formula & space group & system & expt. & theory & remark & result \\
\hline
La₄RuCu intermetallic & Cmmm & - & - & r2SCAN meta-GGA & - & D(E) averaged from about 0.2 eV below to about 0.2 eV above E_F 1.153 states/eV per atom; Drude plasma energy ħω_p averaged over directions 2.763 eV; product of resistivity and electron mean free path, averaged over directions 18.47 10⁻¹⁶ Ω m² \\
MgHg₂Te₃ (magnesium mercury telluride) & Imm2 & - & - & r2SCAN meta-GGA & - & effective mass of electrons 0.06 m0 \\
Bi2Se2Te & R3m & - & Bi2Se2Te (rhombohedral tetradymite-type, R-3m): highest zone-centre phonon = 159 cm⁻¹ (300 K, polarised micro-Raman) & rev-vdW-DF2 & without LO-TO splitting & highest phonon wavenumber at q = 0 (without LO–TO splitting) 160 cm^-1 \\
ordered Hg₀.₅Zn₀.₅S₀.₂₅Te₀.₇₅ & Pm & at p = 2 GPa & - & r2SCAN meta-GGA & - & d_max from S to its first coordination shell 2.559 Å; relative change in volume ΔV/V_0 -3.880 % \\
NaMgSb (sodium magnesium antimonide) & P4/nmm & - & - & r²SCAN+rVV10 & - & formation enthalpy -0.64 eV atom⁻¹ \\
Ca₂Ag₃ intermetallic & Immm & keeping the Ca₂Pd₃ lattice & - & BEEF-vdW & - & D(E) averaged from about 0.2 eV below to about 0.2 eV above E_F 0.536 states/eV per atom \\
LaGaSe₂ (lanthanum gallium selenide) & P2₁ & - & - & PET-OMAD-S (machine-learned potential) & without LO-TO splitting & highest phonon wavenumber at q = 0 (without LO–TO splitting) 202 cm^-1 \\
Hf₂TiSnC₄ (hafnium titanium tin carbide) & P3m1 & - & - & MACE-MPA-0+D3(BJ) (machine-learned potential) & - & lowest q = 0 optical phonon frequency ν_opt (minus sign if imaginary) 61.41 cm^-1 \\